With GGA-PBE, we obtain for TaNbC (P3m1, no. 156) a ΔEf of -0.61 eV atom⁻¹.
Calculations on Co₂Pt₂CuNi (Pmm2, no. 25) (1 + 1 superlattice) with PET-OMat-S (machine-learned potential) yield a ΔEf of -0.06 eV atom⁻¹.
Calculations on Janus SnSSe with PBE+D3(BJ) yield an elastic stiffness constant C44 of 10.87 GPa and a polycrystalline Poisson's ratio ν (Hill average) of 0.246.
Calculations on Li₂TaNbO₆ (R3, no. 146) (1 + 1 superlattice) with HSE06@PBE yield a calculated band gap of 5.44 eV.
Calculations on Ni₄PtGeSi₂ (Pmm2, no. 25) (2 + 2 superlattice) with PET-OMat-S (machine-learned potential) yield a cell volume per atom of 12.4 Å^3/atom.
Calculations on Na₂Ag₂TeSe (P4mm, no. 99) (1 + 1 superlattice) with GGA-PBEsol yield a GH of 15.21 GPa, a Hill Young's modulus EH of 40.05 GPa and a max. Γ phonon freq. (computed cell) of 165.1 1/cm.
Calculations on Al3Sn (I4/mmm) with PET-OMat-S (machine-learned potential) yield a cell volume per atom of 19.7 Å^3/atom.
With PET-OMat-S (machine-learned potential), we obtain for Ta₂MoWN₄ (P6̄m2, no. 187) (1 + 1 superlattice) a ΔEf of -0.73 eV atom⁻¹.
With LDA, we obtain for Ga₂ScAlAs₄ (Pc, no. 7) (2 + 2 superlattice) an average electron effective mass of 0.06 m0.
Calculations on Mg₂RbAgF₆ (P4/mmm, no. 123) (2 + 2 superlattice) with GGA-PBE (remark: doubtful) yield a hole effective mass (harmonic mean over directions) of 3.323 m0.
With GLLB-SC, we obtain for HfZrSn₂S₆Se₂ (P3m1, no. 156) (1 + 1 superlattice) an average electron effective mass of 0.61 m0.
With GGA-PBE, we obtain for Na2Bi2S3Te (Cm) an average bond length from Bi to its 6 closest atoms of 2.935 angstrom.
With AM05, we obtain for Hf₂Ti₂CN (P2, no. 3) (2 + 2 superlattice) a near-Fermi-level density of states (DOS, window half-width ≈ 0.4 eV) of 0.535 states/eV per atom.
Calculations on Cr₄CN₃ (Cmmm, no. 65) with revTPSS (remark: not the ground state) yield a near-Fermi-level density of states (DOS, window half-width ≈ 0.4 eV) of 0.772 states/eV per atom, a spin polarisation in the vicinity of the Fermi level of 49.36 % and a highest spin moment of any atom of 2.109 Bohr magnetons.
With r²SCAN, we obtain for Na₂TaNbO₆ (Pmm2, no. 25) (1 + 1 superlattice) a ΔEf of -2.84 eV atom⁻¹.
Calculations on a sheet of InGaSTe with HSE (remark: doubtful) yield an ionization potential of 5.71 eV.
Calculations on scandium orthoaluminate (ScAlO₃) (Pm3̄m, no. 221) with TPSS yield a hole effective mass (harmonic mean over directions) of 0.658 m0.
As measured, In0.5Ga0.5N (alloy, wurtzite, P63mc) has a band gap of 1.75 eV (film, 295 K, optical absorption). Calculations on InGaN₂ (Pmc2₁, no. 26) with PW91 yield a calculated band gap of 0.54 eV.
Calculations on nickel monoboride (NiB) (Cmcm, no. 63) with rSCAN yield a near-Fermi-level density of states (DOS, window half-width ≈ 0.4 eV) of 0.287 states/eV per atom.
With r²SCAN, we obtain for a sheet of manganese disulphide (MnS₂) (two layers, parallel, S over Mn) a net spin moment of 1.00 μ_B/atom.
With r²SCAN, we obtain for PtPdGe₂ (Pmc2₁, no. 26) (remark: doubtful: it includes the strain energy of another functional's geometry) a ΔEf of -0.46 eV atom⁻¹.
Calculations on WMoSe4 (P-6m2) with SCAN (remark: doubtful: it includes the strain energy of another functional's geometry) yield a ΔEf of -0.59 eV atom⁻¹.
With PET-OMat-S (machine-learned potential), we obtain for In₃GaP₄ (R3m, no. 160) a cell volume per atom of 25.1 Å^3/atom.
Calculations on a sheet of platinum disulphide (PtS₂) (two layers, turned 180°, S over S) with GGA-PBE yield an electron affinity (EA) of 4.69 eV.